## Li2CdI4 (P-42m)
PET-OMat-S (machine-learned potential) results
E_form: -1.08 eV atom⁻¹

## Mo4Rh (R-3m)
optB86b-vdW results
E_form: 0.09 eV atom⁻¹

## Y2ZrScP2 (Immm), +1.6% biaxial strain in the (001) plane
WC results
volume per atom: 20.7 Å³ per atom

## MgYNi2Si2 (P-3m1)
DFT (PBEsol) results
DOS near EF (about ±0.2 eV): 0.506 states/eV per atom
G_VRH: 67.67 GPa
Young's modulus (Voigt–Reuss–Hill average): 171.1 GPa
C11: 243.8 GPa
C12: 84.36 GPa
C13: 69.31 GPa

## SrO3 (Aea2), +3% shear strain between [100] and [010]
DFT (PBEsol) results
strain energy: 1.253 meV/atom
τ_shear: 0.955 GPa

## CaZn2SeO6 (R-3), on the lattice of CaZn2TeO6
DFT (r2SCAN) results
average nearest-neighbour interatomic distance: 1.904 Å
⟨d⟩ from the Se site to its 6 NNs: 1.826 Å

## TaZnAl2 (I-4m2)
DFT (PBEsol) results
DOS near EF (about ±0.2 eV): 0.347 states/eV per atom
avg. Fermi velocity vF: 5.453 10⁵ m/s
G_VRH: 88.70 GPa
Young's modulus (Voigt–Reuss–Hill average): 218.6 GPa
C11: 213.7 GPa
C12: 137.6 GPa

## BaPbW2O6 (Fm-3m)
DFT (PBEsol) results
isotropic aggregate VS: 2.524 km/s
ΘD (elastic): 361.5 K

## SrMgInZn (R3m), on the lattice of SrMgAgZn
hybrid DFT (HSE06) results
DOS near EF (about ±0.2 eV): 0.513 states/eV per atom
avg. Fermi velocity vF: 5.667 10⁵ m/s

## Ag2AlBSe4 (I-4)
DFT (PBEsol) results
calculated bandgap energy: 1.24 eV

## MgSn5 (P-62m), uniaxial strain ε = +1.5% along [0001]
optB88-vdW results
remark: doubtful
strain energy: 1.048 meV/atom

## tetragonal germanium dioxide
MS1 results
volume per atom: 9.4 Å³ per atom
observed: volume 9.26 Å³/atom (diffraction)

## ZrRuNiZn (Pmmm)
DFT (LDA) results
DOS near EF (about ±0.2 eV): 0.192 states/eV per atom
avg. Fermi velocity vF: 4.681 10⁵ m/s

## Y2Zn6Ga (P-3m1)
DFT (r2SCAN) results
volume per atom: 17.7 Å³ per atom

## Zn2Cd2SeS2Te (Cm)
r²SCAN+D3(BJ)-ATM results
E_form: -0.75 eV atom⁻¹

## CdAlBiTe (R3m)
mBEEF results
electron effective mass m*: 0.03 mₑ

## CaMgC2N4 (P2/m)
r²SCANh results
calculated bandgap energy: 4.84 eV

## Ca2SnGeAs4 (I-4)
PET-MAD-S 1.6 (machine-learned potential) results
remark: doubtful: the cell is unstable against strain in DFT
C11: 103.3 GPa
C12: 42.19 GPa
C13: 33.74 GPa
C33: 32.03 GPa
C44: 17.61 GPa

## orthorhombic antimony selenide, uniaxial strain ε = -1% along [001]
r²SCAN+D3(BJ) results
strain energy: 0.303 meV/atom
uniaxial tensile stress (negative in compression): -0.360 GPa

## ordered Mg0.5Zn0.5O (C2/m), uniaxial strain ε = -3% along [010]
DFT (r2SCAN) results
unit-cell parameter a: 9.992 Å
length of lattice vector b: 2.909 Å
lattice parameter c: 5.232 Å
density: 5.392 g/cm³
average nearest-neighbour interatomic distance: 2.087 Å
smallest first-neighbour distance of magnesium: 2.072 Å

## CoB (Pnma), +3% biaxial strain in the (010) plane, other dimensions held
DFT (r2SCAN) results
average nearest-neighbour interatomic distance: 1.978 Å
smallest first-neighbour distance of boron: 1.840 Å
longest B–X distance (X = first-shell neighbor): 2.162 Å

## rhodium (P6_3/mmc), +1% (0001) biaxial strain
vdW-DF2 results
DOS near EF (about ±0.2 eV): 1.925 states/eV per atom
avg. Fermi velocity vF: 3.347 10⁵ m/s
strain energy: 3.392 meV/atom
mean biaxial stress (tension positive): 3.564 GPa

## Mg4Pt3AuGa2 (C2)
rev-vdW-DF2 results
calculated bandgap energy: 0.00 eV

## In6P2AsSb3 (P3m1)
r²SCAN0 results
calculated bandgap energy: 0.37 eV

## IrAg2CuAl4 (P3m1), uniaxial strain ε = -1.6% along [11-20]
DFT (PBEsol) results
DOS near EF (about ±0.2 eV): 0.231 states/eV per atom
strain energy: 1.567 meV/atom
uniaxial tensile stress (negative in compression): -2.037 GPa

## Zr4NiCu (Cmmm)
MACE-MPA-0 (machine-learned potential) results
B0: 116 GPa

## Y2TeH4 (R-3m)
DFT (r2SCAN) results
volume per atom: 13.8 Å³ per atom

## Cu3Au3As2 (Fmmm)
DFT (r2SCAN) results
remark: doubtful
harmonic mean of the directional hole effective masses: 0.518 mₑ

## cobalt mononitride (F-43m)
MACE-MPA-0 (machine-learned potential) results
volume per atom: 9.5 Å³ per atom

## ordered ZnSe0.75Te0.25 (Pmm2), shear strain of +3.6% between the [100] and [001] directions
DFT (LDA) results
strain energy: 1.443 meV/atom
τ_shear: 0.583 GPa

## Nb2V3Fe (R-3m)
hybrid DFT (HSE06) results
calculated bandgap energy: 0.00 eV

## Ga3AlP2Sb2 (P3m1)
hybrid DFT (HSE06) results
C33: 153.9 GPa
C44: 33.33 GPa
Voigt-Reuss-Hill Poisson ratio ν_VRH: 0.244
empirical Vickers hardness estimate: 6.123 GPa
longitudinal wave velocity of the polycrystalline aggregate: 5.116 km/s
isotropic aggregate VS: 2.979 km/s